Within GFN1-xTB (tight binding), ordered AlP0.25As0.75 in No. 160 is found to have a mean atomic volume of 21.6 Å3/atom.

VTiO4 in No. 65 (-3% uniaxial strain along [010]) was studied in GGA-PBE, where its mean atomic volume equals 10.2 Å3/atom.

bismuth ferrite in No. 161 (+1% biaxial strain in the (0001) plane) was studied in MACE-MPA-0 (machine-learned potential) (remark: not the ground state), where its strain energy per atom equals 2.342 meV per atom and its average in-plane normal stress (+ tensile, − compressive) equals 2.814 GPa.

Within DFT-LDA, copper iron selenide in No. 156 (+1.5% biaxial strain in the (0001) plane, other dimensions held) is found to have a calculated band gap Eg of 0.00 eV.

PbSi2Ge3 in No. 119 was studied in SCAN (remark: doubtful), where its near-Fermi-level density of states (DOS, window half-width ≈ 0.2 eV) equals 0.059 states/eV per atom.

Within AM05, Zn2Mg5O7 in No. 12 is found to have a calculated band gap Eg of 2.99 eV.

cubic SrF2 in Fm-3m (at 8 GPa) was studied in PET-MAD-S 1.6 (machine-learned potential), where its mean atomic volume equals 14.8 Å3/atom. In experiments on SrF2 (Fm-3m) at ambient pressure, the volume is 16.26 Å³/atom (diffraction).

Within PBE+U, ordered BaZr0.5Ti0.5O3 in No. 123 (remark: doubtful) is found to have a harmonic mean of the directional hole effective masses of 1.260 m_e.